Calculated properties

| compound | symmetry | case | theory | remark | result | expt. |
|---|---|---|---|---|---|---|
| Hf2S2SeTe | P3m1 | Lu substituting for Hf (6-fold site), 1 in 8 | rVV10 | - | density of states within about 0.4 eV of the Fermi level 0.220 states/eV per atom | - |
| iron nickel silicide (FeNiSi2) | P2_1, No. 4 | (100)-oriented surface, 4.5 Å thick layer | DFT (PBE) | doubtful | surface energy 1.54 J/m² | - |
| AuAg9In2 intermetallic | P4/mmm, No. 123 | - | DFT (PBEsol) | - | density of states within about 0.4 eV of the Fermi level 0.285 states/eV per atom | - |
| zirconium copper silicide (ZrCuSi2) | P4/nmm, No. 129 | - | PET-OMat-S (machine-learned potential) | - | formation energy -0.52 eV per atom | - |
| Ge5Si3 | P3m1 | Ga substituting for Ge (site 4 of 5), 1 in 45 | DFT (PBE) | - | calculated widest gap near the Fermi level 0.273 eV; calculated gap between filled and empty levels 0.000 eV | - |
| Ge2CO2 | I-4m2, No. 119 | atomically thin sheet, thickness of 5 layers | r2SCAN+D3(BJ) | - | calculated smallest direct gap 1.956 eV | - |
| zinc-blende AlAs | F-43m | - | r2SCAN meta-GGA | - | volume 22.9 Å³ per atom | volume = 22.67 Å³/atom (diffraction) |
| Mg4ZnO5 | Immm | - | PBEsol+D3(BJ) | - | electron effective mass 0.32 electron masses | - |
| titanium vanadium oxide (TiVO4) | Pmn2_1, No. 31 | (010)-oriented surface, 3.7 Å thick layer | HSE06+D3(BJ)-ATM | - | magnetic moment 0.17 μB per atom | - |
| AgMgZn intermetallic | Cmcm, No. 63 | - | DFT (PBEsol) | - | calculated band gap 0.00 eV | - |
| gallium aluminum antimonide (Ga2AlSb3) | P3m1, No. 156 | (11-20)-oriented surface, 8.6 Å thick layer | HSE06@PBE | - | calculated band gap 1.13 eV | - |
| alpha-molybdenum disilicide | I4/mmm, No. 139 | - | r2SCAN meta-GGA | - | density of states at the Fermi level 0.071 states/eV per atom | - |
| Ru3RhCo2Al6 intermetallic | P2/m, No. 10 | (100)-oriented surface, 12.4 Å thick layer | r2SCAN meta-GGA | doubtful: it includes the strain energy of another functional's geometry | surface energy 2.54 J/m² | - |
| GeSi2O6 | C2, No. 5 | In atom occupying a Ge lattice site (In_{Ge}), sublattice concentration 1/4 | r2SCAN meta-GGA | - | net spin moment of the cell 1 μB; largest spin moment on one atom 0.139 μB | - |
| Si2CN4(100) slab | Aea2, No. 41 | 13.8 Å thick layer | DFT-LDA | doubtful: it includes the strain energy of another functional's geometry | surface energy 1.50 J/m² | - |
| InGa3SeS3 | P3m1, No. 156 | neutral Cu interstitial defect (Cu_{i}), 32-atom host supercell, chemical potentials taken from the elemental phases | PBE+D3(BJ) | doubtful | formation energy 1.74 eV | - |